## MgAgAuSn in No. 216
PBEsol results
volume per atom: 19.0 Å³/atom

## CaY in Pm-3m, -1% uniaxial strain along [110]
vdW-DF-cx results
electronic density of states near the Fermi level (within about 0.2 eV): 1.586 states/eV per atom
average Fermi velocity: 2.412 10⁵ m/s
E(ε) − E(0): 0.310 meV/atom
longitudinal stress in uniaxial tension (+) or compression (−): -0.334 GPa

## CaCu5-type LaCu5
PBEsol results
formation energy: -0.13 eV atom⁻¹
expt.: formation enthalpy -75.7 kJ/mol (298 K)

## ZrTa3Si4 in No. 25
PBEsol results
electronic density of states near the Fermi level (within about 0.2 eV): 0.468 states/eV per atom

## MgHf2O5 in No. 63
PBE0@PBE results
computed E_g: 7.30 eV

## Ag2Al3 in P-3m1, -3% uniaxial strain along [0001]
r2SCAN results
electronic density of states near the Fermi level (within about 0.2 eV): 0.266 states/eV per atom
E(ε) − E(0): 8.935 meV/atom
longitudinal stress in uniaxial tension (+) or compression (−): -5.787 GPa

## TiTa3Co8 in P-4m2
PBE results
remark: doubtful: it includes the strain energy of another functional's geometry
formation energy: -0.22 eV atom⁻¹

## Ga3PSb2 in Imm2
GW (G0W0@PBE) results
computed min. direct gap: 0.804 eV

## LaTaO4 in No. 115
PBE results
volume per atom: 12.8 Å³/atom
expt.: LaTaO4 (Cmc21): volume 13.61 Å³/atom (diffraction)

## Ba2NF in No. 164, (0001)-plane biaxial strain: +1.5%
GLLB-SC results
computed E_g: 3.61 eV

## BiAlN2 in R-3m, at 12 GPa
PBEsol results
volume per atom: 11.6 Å³/atom

## PtCo3Sn2Si2 in No. 6
PET-OMat-S (machine-learned potential) results
bulk modulus B: 134 GPa

## ScLuY2O6 in No. 121
SevenNet-l3i5+D3(BJ) (machine-learned potential) results
remark: without LO-TO splitting
top zone-centre optical mode: 859 cm⁻¹

## MgSn2CoO4 in No. 6
PBEsol results
electronic density of states near the Fermi level (within about 0.4 eV): 0.397 states/eV per atom
largest atomic spin magnetic moment: 2.046 μ_B

## TiF3, 2D sheet
r2SCAN results
net spin moment: 0.25 Bohr magnetons per atom

## TiIr3O8 in No. 65, [001] axis strained uniaxially by +2%
PBEsol results
computed E_g: 0.00 eV

## ordered In0.5Ga0.5N in No. 123, at the lattice parameters of InScN2
PBE results
average Fermi velocity: 3.339 10⁵ m/s
G_H: 83.20 GPa
Hill-averaged Young's modulus: 205.4 GPa
elastic constant C11: 278.6 GPa
elastic constant C12: 21.65 GPa
elastic constant C13: 96.53 GPa

## CuMnSeTe in R3m
PET-OMat-S (machine-learned potential) results
remark: not the ground state
volume per atom: 20.0 Å³/atom

## NaZn2 in No. 191, 8 GPa
PBEsol results
remark: doubtful
average Fermi velocity: 9.781 10⁵ m/s

## ordered Mo0.25W0.75Se2, 2D sheet, +1% equibiaxial in-plane strain
SevenNet-l3i5 (machine-learned potential) results
E(ε) − E(0): 2.685 meV/atom
average in-plane stress σ_2D (+ tensile, − compressive): 1.322 N/m

## ScAlZrO5 in No. 38, 6 GPa
MS2 results
electron effective mass: 2.22 m_e

## TlAg2PS4 in No. 121
PET-OMat-S (machine-learned potential) results
lowest zone-center optical phonon frequency (negative if imaginary): 16.12 cm⁻¹

## BaSrZr2O6 in P4/mmm
PBE results
electron effective mass: 0.51 m_e

## IrCuAl in C2/m, at 8 GPa
PBE results
electronic density of states near the Fermi level (within about 0.2 eV): 0.518 states/eV per atom